Calculated properties

With DFT-HSE06, we obtain for SrW6Br6Cl8 in R-3 a computed least direct gap of 4.30 eV and a computed band gap with spin-orbit coupling of 4.08 eV.
With DFT-HSE06, we obtain for Al1 B1 Ge1 O6 Sr1 in R-3, rhombohedral a computed band gap of 5.72 eV.
With DFT-r2SCAN, we obtain for Li5Tl2 in R-3m a magnetic moment of 0.00 μB per atom.
With r2SCAN+rVV10, we obtain for Ag1 Li3 Pb2 Te4 in P3m1, trigonal a magnetic moment of 0.00 μB per atom.
Calculations on Hf1 O4 Pt1 in Cmmm, orthorhombic with an optimally tuned hybrid with spin-orbit coupling yield a computed band gap of 2.42 eV.
With Boltzmann equation in r2SCAN+rVV10, we obtain for magnesium tin nitride in R-3m, rhombohedral a share of the lattice thermal conductivity that is tunnelling between modes at 300 K by the Boltzmann equation in r2SCAN of 1.31 %, a ratio of the best direction's lattice thermal conductivity to the worst's at 300 K by the Boltzmann equation in r2SCAN of 1.30, a lattice thermal conductivity in its worst direction at 300 K by the Boltzmann equation in r2SCAN of 16.05 W/(m K), a mean width of the phonons, as a share of their frequency, at 300 K by the Boltzmann equation in r2SCAN of 1.87 % and a mean lattice thermal conductivity in r2SCAN with dispersion forces at 300 K of 19.2 W/(m K).
Calculations on germanium dioxide in C2/c, monoclinic with DFT-r2SCAN yield a volume of 13.1 Å³ per atom. Measurements on GeO2 (P42/mnm) find a volume of 9.21 Å³/atom (diffraction).
Calculations on silver tungstate in Pnnm, orthorhombic with r2SCAN with independent particles and HSE06's gap yield a Abbe number of 20.2, a spread of the onset of absorption between polarisations of 0.07 eV, an electronic permittivity by independent particles of 4.75, a limiting solar efficiency of a film 500 nm thick of 0.5 % and an absorption coefficient at 589 nm of 0.00 per μm.
Calculations on Cu2 O4 Pd1 in I4_1/a, tetragonal with r2SCAN+U yield a shear modulus of 23 GPa and a Young's modulus of 57 GPa.
With r2SCAN+rVV10, we obtain for the (103) surface of Mg2CdZnSe4 in I-42m a surface energy of 0.71 J/m².
Calculations on NaCl-type scandium bismuthide with DFT-r2SCAN yield a phonon-limited resistivity at 300 K along the best direction in r2SCAN of 19.58 μΩ cm, a ratio of the highest to the lowest resistivity by direction in r2SCAN of 1.00, a phonon-limited resistivity at 77 K by Ziman's formula of 2.97 μΩ cm, a rise of the phonon-limited resistivity with temperature at 300 K in r2SCAN of 0.364 % per K, a Drude lifetime of the electrons at 300 K in r2SCAN of 40.7 fs and a plasma energy in r2SCAN of 2.48 eV.
With DFT-r2SCAN, we obtain for Al1 Ge1 W1 in Fdd2, orthorhombic a density of 10.52 g/cm³, a cohesive energy of 5.20 eV/atom and a states at Fermi level of 0.45 per eV per atom.